DFT results

PET-OMat-S (machine-learned potential) predicts that PbSi2CGe2 [P3m1] (+3% biaxial strain parallel to (11-20), zero out-of-plane strain) (remark: without LO-TO splitting) has a highest-frequency Γ mode without LO–TO splitting of 657 1/cm. GGA-PBEsol predicts that Pb2CdS3 [P-3m1] (remark: without LO-TO splitting) has a highest-frequency Γ mode without LO–TO splitting of 244 1/cm. r²SCAN predicts that intermetallic LaAg2Al2 [I4/mmm] (+0.75% biaxial strain parallel to (110)) (remark: without LO-TO splitting) has a highest-frequency Γ mode without LO–TO splitting of 327 1/cm. GGA-PBEsol predicts that Ca5S4Se [I4/mmm] (remark: without LO-TO splitting) has a highest-frequency Γ mode without LO–TO splitting of 304 1/cm. In the lab, unstrained Ge (4-layer polytype, P63/mmc) shows a highest zone-centre phonon of 299 cm⁻¹ (powder, Raman). vdW-DF3-opt2 gives hexagonal-diamond Ge [P63/mmc] (+2.4% biaxial strain in the (11-20) plane, other dimensions held) (remark: without LO-TO splitting) a highest-frequency Γ mode without LO–TO splitting of 266 1/cm. GGA-PBEsol gives Rb4AuBr2Cl [P2/m] (remark: without LO-TO splitting) a highest-frequency Γ mode without LO–TO splitting of 108 1/cm. SevenNet-0 (machine-learned potential) gives Hf2V2CN3 [P4/mmm] (remark: without LO-TO splitting) a highest-frequency Γ mode without LO–TO splitting of 533 1/cm. r²SCAN predicts that RbLiCl2 (rubidium lithium chloride) [P4/nmm] (+2.4% [001] uniaxial strain, lateral dimensions fixed) (remark: without LO-TO splitting) has a highest-frequency Γ mode without LO–TO splitting of 379 1/cm. r²SCAN gives BaAu2O4 (barium gold oxide) [I41/a] (under uniaxial strain of +1.2% in the [001] direction) (remark: without LO-TO splitting) a highest-frequency Γ mode without LO–TO splitting of 615 1/cm. HSEsol gives Ca3GaO (calcium gallium oxide) [Pm-3m] (+1.6% biaxial strain parallel to (001), zero out-of-plane strain) (remark: without LO-TO splitting) a highest-frequency Γ mode without LO–TO splitting of 304 1/cm. GGA-PBEsol predicts that intermetallic NbTa4 [I4/mmm] (remark: without LO-TO splitting) has a highest-frequency Γ mode without LO–TO splitting of 192 1/cm. r²SCAN predicts that InAlPAs [P2221] (remark: without LO-TO splitting) has a highest-frequency Γ mode without LO–TO splitting of 393 1/cm.